DFT results

Sn2ZrTiO6 (Amm2), +1.5% (001) biaxial strain, out-of-plane dimension fixed by r²SCAN => total energy per atom referenced to zero strain 5.763 meV/atom, average in-plane stress (tensile positive) 4.745 GPa
TiNbRu2 (P4/mmm) by MACE-MPA-0 (machine-learned potential) => elastic stiffness coefficient c44 57.52 GPa, VRH Poisson's ratio 0.352, longitudinal wave velocity of the polycrystalline aggregate 5.840 km/s, transverse sound velocity v_t of the polycrystalline aggregate 2.789 km/s, Debye temperature from elastic constants 376.4 K
cubic BiAlO3, at 4 GPa by PBEsol => lowest q = 0 optical phonon frequency ν_opt (minus sign if imaginary) -156.4 cm⁻¹, one-third of the trace of the high-frequency dielectric tensor 8.081, polarization-averaged long-wavelength refractive index 2.843, birefringence (n_e − n_o) 0.000
GeSi3 (P2_1/m) by CHGNet 0.3.0 (machine-learned potential) (remark: without LO-TO splitting) => highest optical phonon frequency at Γ 347 cm⁻¹; vs measured: Si0.75Ge0.25 (diamond-type random alloy, Fd-3m): highest zone-centre phonon = 502 cm⁻¹ (film, 300 K, Raman scattering)
GeSiSb2 (R3m) by LDA => lowest q = 0 optical phonon frequency ν_opt (minus sign if imaginary) 41.46 cm⁻¹
LiPd (P-6m2) by SevenNet-l3i5 (machine-learned potential) => V/N 14.2 Å³ per atom; vs measured: volume = 13.70 Å³/atom (diffraction)
Mg2SbS2 (P63/mmc) by r2SCAN+D3(BJ) => heat of formation -0.67 eV atom⁻¹
10H-silicon carbide (P3m1), +3.6% uniaxial deformation along [1-100], cell otherwise fixed by r²SCAN (remark: doubtful) => total energy per atom referenced to zero strain 20.74 meV/atom
HfNbC2 (P4/mmm) by PBE => heat of formation -0.82 eV atom⁻¹
WMo3Te8 (Imm2), at 1.5 GPa by r²SCAN (remark: doubtful) => electron effective mass 0.47 m0
W3MoS8 (P-6m2), +2.4% biaxial strain in the (0001) plane by PBE+D3(BJ) => orientationally averaged effective hole mass (harmonic average) 0.586 m0, total energy per atom referenced to zero strain 17.34 meV/atom, average in-plane stress (tensile positive) 6.563 GPa
CaYAl8 (Cmmm), +2.4% strain applied along the [010] axis by PET-OMAD-S (machine-learned potential) => V/N 20.1 Å³ per atom
α-gallium(III) oxide, -1.2% strain applied along the [11-20] axis by PBEsol => average transverse strain 0.419 %
ZrTaW2Si8 (C222), -2% strain applied along the [100] axis by PET-OMat-S (machine-learned potential) => V/N 14.4 Å³ per atom
Cu2MnNiF7 (Imma) by PBE+U => total magnetic moment per atom 0.68 μ_B/atom
Al2PAs (Pmn2_1) by r²SCAN (remark: doubtful) => electron effective mass 0.32 m0
CdSnO3 (Cm) by mBJ => theoretical bandgap energy 2.12 eV; vs measured: CdSnO3 (perovskite): band gap = 3.0 eV
MoIrSi (F-43m) by PBE => density 10.46 g/cm^3, mean nearest-neighbour (NN) spacing 2.536 angstrom, unit cell dimension a 5.856 angstrom, average distance from the Ir site to its 8 nearest neighbors 2.536 angstrom
MoSn2Se6 (C2/m) by LDA => electronic density of states near the Fermi level (within about 0.2 eV) 0.619 states/eV per atom, highest spin magnetic moment among all atomic sites 0.000 Bohr magnetons
Ag2PbGeTe4 (Ama2), -2.4% isotropic strain within the (001) plane by optB88-vdW => electron effective mass 0.83 m0
CuZr (Pm-3m) by PBE => heat of formation -0.12 eV atom⁻¹
PbCdSSe (R3m), at 1 GPa by PBEsol => theoretical minimum direct energy gap 0.841 eV
InGa3O6 (R-3), R-3 configuration, 12% heteroatomic pairs by PBEsol => density 6.668 g/cm^3, mean nearest-neighbour (NN) spacing 1.953 angstrom, unit cell dimension a 5.126 angstrom, unit cell dimension c 27.58 angstrom
PbHgSe2 (R-3m) by PBE (remark: doubtful) => electronic density of states near the Fermi level (within about 0.2 eV) 0.161 states/eV per atom